Calculated properties

DFT-r2SCAN run on Hf2ZrTiN4 (Pmm2, No. 25) finished: atomic volume = 11.3 Å3/atom
PET-OMAD-S+D3(BJ) (machine-learned potential) run on Ag3AuSe2 (R32, No. 155) finished: atomic volume = 23.6 Å3/atom [experimental value: Ag3AuSe2 (I4132): volume = 20.62 Å³/atom (diffraction)]
MACE-MPA-0+D3(BJ) (machine-learned potential) run on Ga2Al2Te3S3 (Cm, No. 8) finished: atomic volume = 24.0 Å3/atom
HISS+SOC run on Al5As4Sb (R3m, No. 160) finished: atomic volume = 23.9 Å3/atom
PET-MAD-S 1.6 (machine-learned potential) run on InGa2P3 (Cmc21, No. 36), biaxially strained by +1.2% in the (100) plane finished: atomic volume = 22.3 Å3/atom
DFT-HSE06 run on Sc2O3 (scandium oxide) (Pbcn, No. 60) finished: atomic volume = 11.3 Å3/atom [experimental value: Sc2O3 (Ia-3): volume = 11.92 Å³/atom (diffraction)]
DFT-r2SCAN run on InAsO3 (R3m) finished: atomic volume = 15.6 Å3/atom
HSE06+D3(BJ) run on SbI3Br2Cl6 (P-1, No. 2), P = 3 GPa finished: atomic volume = 27.0 Å3/atom
PET-OMat-S (machine-learned potential) run on Ba2MnTeO6 (Fm-3m, No. 225) (remark: not the ground state) finished: atomic volume = 14.5 Å3/atom [experimental value: volume = 13.84 Å³/atom (100 K, diffraction)]
DFT-PBEsol run on Al2AsSb (P3m1, No. 156), biaxially strained by -2.4% in the (10-10) plane finished: atomic volume = 25.2 Å3/atom
DFT-r2SCAN run on AgCuGa2O4 (P-6m2), -1.2% biaxial strain in the (0001) plane finished: atomic volume = 11.2 Å3/atom
DFT-HSE06 run on PdInSn (Ima2, No. 46) finished: atomic volume = 20.5 Å3/atom
DFT (LDA) run on Y2PtTe (R3m) finished: atomic volume = 25.8 Å3/atom
DFT-r2SCAN run on Ca2SiS4 (calcium thiosilicate) (Ama2, No. 40) finished: atomic volume = 22.7 Å3/atom
TM run on CuHg2AlSe4 (I-42m) finished: atomic volume = 24.9 Å3/atom
PET-OMat-S (machine-learned potential) run on InAl3SbAs3 (P3m1, No. 156), biaxially strained by +1.5% in the (10-10) plane finished: atomic volume = 27.1 Å3/atom
DFT-r2SCAN run on Mg3V2O8 (magnesium orthovanadate) (Cmce, No. 64), biaxially strained by +1% in the (001) plane finished: atomic volume = 11.1 Å3/atom
DFT-r2SCAN run on Sn3SeTe2 (C2/c) finished: atomic volume = 30.6 Å3/atom
DFT-PBEsol run on Sr2PtH4 (I4/mmm, No. 139), biaxially strained by +1% in the (001) plane finished: atomic volume = 14.3 Å3/atom
DFT-r2SCAN run on Ti8Mo2NiPt (I4/mmm, No. 139), biaxially strained by +0.75% in the (100) plane finished: atomic volume = 15.8 Å3/atom
r2SCAN+SOC run on ScTiAg8 (P4/m, No. 83) finished: atomic volume = 17.2 Å3/atom
DFT-r2SCAN run on ZnCN2 (zinc cyanamide) (I-42d, No. 122), uniaxial [110] strain of -0.5% finished: atomic volume = 13.0 Å3/atom [experimental value: unstrained ZnCN2 (I-42d): volume = 13.16 Å³/atom (293 K, diffraction)]
r2SCAN+D3(BJ)-ATM run on CuCd2InSe4 (Cm) finished: atomic volume = 26.3 Å3/atom
DFT-r2SCAN run on WPt5 (P-62m, No. 189) finished: atomic volume = 15.3 Å3/atom
PET-OMat-S (machine-learned potential) run on Mn7Al2 (P-3m1) finished: atomic volume = 11.6 Å3/atom
DFT-PBEsol run on Zn2Be3Te5 (I-4m2, No. 119) finished: atomic volume = 24.3 Å3/atom
PET-OMAD-S (machine-learned potential) run on HfTe2 (P-3m1) finished: atomic volume = 29.0 Å3/atom
vdW-DF2 run on Pt2IrZn (Cmmm, No. 65) finished: atomic volume = 16.4 Å3/atom
DFT-HSE06 run on YTlSTe (R3m, No. 160) finished: atomic volume = 31.0 Å3/atom
SOGGA run on VO (vanadium monoxide) (R-3m, No. 166) finished: atomic volume = 8.5 Å3/atom [experimental value: VO (Fm-3m): volume = 8.57 Å³/atom (diffraction)]
DFT-r2SCAN run on NbAg2Au2 (Cm, No. 8) finished: atomic volume = 17.3 Å3/atom
MS-PBEl run on Ga2AlNP2 (I-4m2, No. 119), uniaxial [001] strain of -1.5% finished: atomic volume = 17.2 Å3/atom